DFT results

compound & space group & case & theory & remark & result & measured \\
\hline
Sr4GeSn & R-3m & - & DFT (r2SCAN) & - & compression modulus 28 GPa & - \\
Cd$_{2}$Zn$_{3}$S$_{2}$Se$_{3}$ & R3m, #160 & +2% isotropic strain within the (11$\bar{2}$0) plane & hybrid DFT (HSE06) & - & lattice parameter c 51.29 Å; crystal density 4.866 g/cm3; average nearest-neighbor distance 2.474 Å; shortest Cd–neighbor distance in the first coordination shell 2.540 Å; longest Cd bond length in the first coordination shell 2.676 Å; ε$_{zz}$ (z normal to the (11$\bar{2}$0) plane) -1.571 % & - \\
CsHS & P21/m & - & DFT (r2SCAN) & without LO-TO splitting & highest optical phonon frequency at Γ 2662 cm-1 & - \\
WMo$_{2}$Cr & P4/mmm, #123 & - & DFT-LDA & - & ΔE$_{f}$ 0.06 eV per atom & - \\
BaNi$_{2}$P$_{2}$ & I4/mmm, #139 & - & DFT (PBEsol) & - & a 3.859 Å; lattice parameter c 11.85 Å; crystal density 5.957 g/cm3; average nearest-neighbor distance 2.439 Å; shortest Ni–neighbor distance in the first coordination shell 2.223 Å; longest Ni bond length in the first coordination shell 2.223 Å & a = 3.947, c = 11.82 Å \\
LaAlTa$_{2}$O$_{8}$ & Imm2, #44 & - & PET-OMat-S (machine-learned potential) & - & compression modulus 145 GPa & - \\
Cr2Mn3Al & P4/mmm & +3% biaxial strain in the (001) plane & revTPSS & - & electronic density of states near the Fermi level (within about 0.2 eV) 0.651 states/eV per atom; strain energy 30.02 meV atom⁻¹; average of the two in-plane principal stresses (tension taken as positive) 14.44 GPa & - \\
Ti2CN & P3m1 & - & HISS & - & calculated bandgap energy 0.00 eV & - \\
Zn2InAl3O8 & R-3m & - & DFT (PBEsol) & - & calculated smallest valence-to-conduction band gap at the same k-point 2.926 eV & - \\
L12 Pt$_{3}$Sn & Pm$\bar{3}$m, #221 & - & WC & without LO-TO splitting & highest optical phonon frequency at Γ 174 cm-1 & - \\
Sn2Cd2SeTe3 & Pm & - & DFT (PBEsol) & - & ΔE$_{f}$ -0.29 eV per atom & - \\
delafossite LaCuO$_{2}$ & R$\bar{3}$m, #166 & +1.2% isotropic strain within the (0001) plane & PET-OMAD-S (machine-learned potential) & without LO-TO splitting & highest optical phonon frequency at Γ 626 cm-1 & unstrained LaCuO2 (3-layer polytype, R-3m): highest zone-centre phonon 652 cm⁻¹ (powder, Raman) \\
NaAlO$_{2}$ & I$\bar{4}$2d, #122 & - & mBEEF & - & volume per atom 12.1 Å3/atom & - \\
Cu$_{5}$Au & C2/m, #12 & - & rev-vdW-DF2 & - & electronic density of states near the Fermi level (within about 0.2 eV) 0.295 states/eV per atom & - \\
SrO$_{2}$ & Immm, #71 & - & r2SCAN+D3(BJ)-ATM & - & volume per atom 15.1 Å3/atom & SrO2 (I4/mmm): volume 13.76 Å³/atom (diffraction) \\
kawazulite (Bi$_{2}$Te$_{2}$Se) & - & under +3.6% shear between [11$\bar{2}$0] and [1$\bar{1}$00] & GFN1-xTB (tight binding) & - & minimum optical phonon frequency ω$_{min}$ at the Γ point (imaginary modes negative) 41.03 cm-1 & - \\
Sc2HfLi & P4/mmm & - & hybrid DFT (HSE06) & - & electronic density of states near the Fermi level (within about 0.2 eV) 0.918 states/eV per atom; average electron speed at the Fermi level 2.699 10⁵ m/s; arithmetic mean of the Voigt and Reuss shear moduli 19.94 GPa; Hill Young's modulus E$_{H}$ 51.46 GPa; C11 94.54 GPa; C12 23.73 GPa & - \\
TiSnGe2Te2 & P4mm & - & hybrid DFT (HSE06) & - & compression modulus 71 GPa & - \\
SrCaTi$_{2}$O$_{6}$ & Pmc2$_{1}$, #26 & - & hybrid DFT (HSE06) & - & calculated bandgap energy 3.91 eV & - \\
NbAs & I4$_{1}$md, #109 & +2.4% isotropic strain within the (100) plane & rev-vdW-DF2 & - & volume per atom 18.4 Å3/atom & unstrained NbAs (I41md): volume 17.39 Å³/atom (diffraction) \\
Y3AlSb4 & R3m & - & DFT (r2SCAN) & doubtful & hole effective mass (harmonic mean over directions) 0.336 m_0 & - \\
AgNiIn$_{3}$ & P3m1, #156 & - & DFT (PBEsol) & - & compression modulus 86 GPa & - \\
BaLaFeO$_{4}$ & I4mm, #107 & - & optB88-vdW & doubtful: it includes the strain energy of another functional's geometry & ΔE$_{f}$ -2.79 eV per atom & - \\
Pb$_{3}$Zn$_{2}$Se$_{5}$ & R3m, #160 & (0001)-plane biaxial strain: +2%, cell clamped out of plane & DD-RSH-CAM & - & calculated smallest valence-to-conduction band gap at the same k-point 1.432 eV & - \\
YZrInAl & P4mm, #99 & - & DFT-LDA & - & ΔE$_{f}$ -0.39 eV per atom & - \\
rhombohedral BN & - & - & DD-RSH-CAM & - & calculated smallest valence-to-conduction band gap at the same k-point 7.299 eV & BN (hexagonal (h-BN), P63/mmc): smallest direct gap 6.45 eV (film, doped, 300 K, photocurrent excitation spectroscopy) \\
MgCdZn$_{2}$O$_{4}$ & R3m, #160 & - & DFT (PBEsol) & without LO-TO splitting & highest optical phonon frequency at Γ 604 cm-1 & - \\
Ti$_{2}$V$_{3}$Ni & R$\bar{3}$m, #166 & - & hybrid DFT (HSE06) & without LO-TO splitting & highest optical phonon frequency at Γ 365 cm-1 & - \\
MgRh$_{5}$ & P$\bar{6}$2m, #189 & - & DFT-LDA & - & volume per atom 13.6 Å3/atom & - \\
ZrCo$_{2}$Sb$_{2}$ & I4/mmm, #139 & - & hybrid DFT (HSE06) & - & ΔE$_{f}$ -0.05 eV per atom & - \\
B2 MnPd & Pm-3m & +3.6% shear strain between [110] and [001] & DFT (PBEsol) & not the ground state; doubtful & average electron speed at the Fermi level 4.896 10⁵ m/s & - \\
CsAuSe$_{3}$ & C2/c, #15 & - & DFT (r2SCAN) & - & calculated bandgap energy 1.42 eV & - \\